DFT results

- sodium iodide (NaI) [No. 65]: DFT (LDA) (remark: doubtful: it includes the strain energy of another functional's geometry) energy relative to the rocksalt structure 132.9 meV/atom
- tantalum niobium silicide (TaNbSi$_2$) [No. 166]: PET-MAD-S 1.6 (machine-learned potential) lowest optical phonon at the zone centre (negative if imaginary) 116.2 cm⁻¹
- GeSc$_2$Te$_4$, ultrathin sheet, +1.6% uniaxial strain along the shortest lattice vector: DFT-PBEsol hole mass (harmonic mean over directions) 0.233 m_e, energy relative to the unstrained cell 1.208 meV/atom, uniaxial stress, positive in tension 1.370 N/m
- wurtzite CdTe [No. 186], starting from the wurtzite structure: MACE-MPA-0 (machine-learned potential) volume 36.9 Å³/atom; vs experiment: CdTe (F-43m): volume 34.01 Å³/atom (diffraction)
- monoclinic Cd4SeSTe2 [P2/m]: DFT-PBEsol elastic Debye temperature 223.4 K
- GeBi$_2$Te$_4$, ultrathin sheet, biaxial strain ε$_∥$ = +1.5%: DFT-PBEsol (remark: doubtful: the gap is so narrow that the bands may be crossed or inverted) calculated smallest direct gap 0.461 eV
- rock-salt LaP [No. 225]: PET-OMat-S (machine-learned potential) volume 27.7 Å³/atom; vs experiment: volume 27.34 Å³/atom (diffraction)
- indium gallium aluminum phosphide (InGaAlP$_3$) [No. 156]: DFT-PBEsol bulk modulus 78 GPa
- CeOTe [P3m1]: DFT (LDA) net magnetic moment 0.02 μB/atom
- C [No. 227]: MACE-MPA-0 (machine-learned potential) shear modulus (Hill average) 401.3 GPa, Young's modulus (Hill average) 876.9 GPa, elastic constant C11 738.1 GPa, elastic constant C12 169.1 GPa, elastic constant C44 505.3 GPa, Poisson's ratio (Hill average) 0.093; vs experiment: shear modulus 532.6 GPa (diamond, single crystal, GHz-ultrasonic interferometry), Young's modulus 1200 GPa (diamond, natural diamond), C11 1076 GPa (diamond, 300 K), C12 125 GPa (diamond, single crystal, 298 K, adiabatic), C44 550 GPa (diamond), Poisson's ratio 0.07 (diamond, 298 K)
- Al$_2$SeS [No. 187]: vdW-DF lowest optical phonon at the zone centre (negative if imaginary) 30.50 cm⁻¹
- Ni$_3$GeSi [No. 63]: PET-OMat-S (machine-learned potential) volume 12.5 Å³/atom